First-principles data

Within B3LYP, CsB3O5 (P212121) is found to have a lattice parameter a of 6.093 Å, a b-axis lattice constant of 8.535 Å and a unit cell dimension c of 10.055 Å. In the lab, it shows a = 6.213, b = 8.521, c = 9.17 Å (diffraction, on the paper's own axes).

α-MgH₂ was studied in MS2, where its lattice parameter a equals 4.467 Å and its unit cell dimension c equals 2.984 Å. Experimentally, it has a = 4.517, c = 3.021 Å (rutile, 298 K).